Computed values

DFT (r2SCAN) gives GdTa7O19 (P-6c2, no. 188) an incompressibility of 202 GPa.
hybrid DFT (HSE06) gives Mg3ZnS4 (P-43m) a calculated minimum direct energy gap of 4.14 eV.
DFT (r2SCAN) gives ScTi2Sn (010) (Cmcm, no. 63) a surface energy γ of 0.85 J/m².
DFT (r2SCAN) gives Mn8H5 (P-4m2, no. 115) an E_form of -0.04 eV/atom.
phonons at Γ and the response to a field (r²SCAN+rVV10) gives InAlSb2 (I-42d, no. 122) an ε_s (AMSET input) of 13.8 and an effective polar optical phonon energy of 24 meV.
r²SCAN with independent particles and HSE06's gap, where absorption reaches 1 per μm gives K2HgGeTe4 (I-42m, no. 121) (remark: by direct transitions alone, 0.44 eV above the indirect gap) a photon energy at which the absorption coefficient reaches 1 μm⁻¹ of 1.56 eV.
r²SCAN, for the best-conducting or the mean polarisation gives PrPdGeSi (Cmcm) an energy of the lowest-lying plasmon mode for the most conducting or the mean polarization of 13.33 eV.
DFT-PBEsol predicts that InNb3N4 (Pm-3m) has a net spin moment of 0.00 μ_B/atom.
hybrid DFT (HSE06) gives Cu2Ga2Te3S (C2) a calculated band-gap energy of 1.48 eV.
DFT (r2SCAN) predicts that Mn24Fe5 (Fmm2, no. 42) (remark: the magnetic order is undecided) has a maximum on-site magnetic moment of 3.49 μ_B, a μ_0M of 0.00 T and a modulus of the electron spin polarization P(E_F) of 0.00 %.
hybrid DFT (HSE06) gives β-tungsten disilicide a calculated band-gap energy of 0.43 eV. Experiment gives WSi2 (hexagonal, P6222) a band gap of 0.4 eV (film, resistivity vs temperature).
DFT (r2SCAN) predicts that the (10-11) surface of Sc2CSb (P63/mmc) has a surface energy γ of 1.19 J/m².
the Bethe-Salpeter equation (on r²SCAN's bands) predicts that α-silver gallium oxide (R-3m, no. 166) has a lowest singlet exciton binding energy from the Bethe–Salpeter equation of 0.159 eV, an energy difference ΔE between the first non-dark singlet state and the lowest singlet state of 130 meV and an E(S_1) − E(T_1) of 20.9 meV.
DFT (r2SCAN) gives rhombohedral perovskite lanthanum cobaltite an E_form of -2.54 eV/atom. Experiment gives it a formation enthalpy of -1232 kJ/mol (powder, 298.15 K, acid solution calorimetry).
DFT (r2SCAN) predicts that K2AgP (Cmcm) has a density ρ of 3.21 g/cm^3, a ΔE vs. competing phases of -42 meV/atom and a cohesive energy E_c of 2.44 eV/atom.
DFT (r2SCAN) gives Mn3Si2Se6 (P-31c) an E_form of -0.72 eV/atom.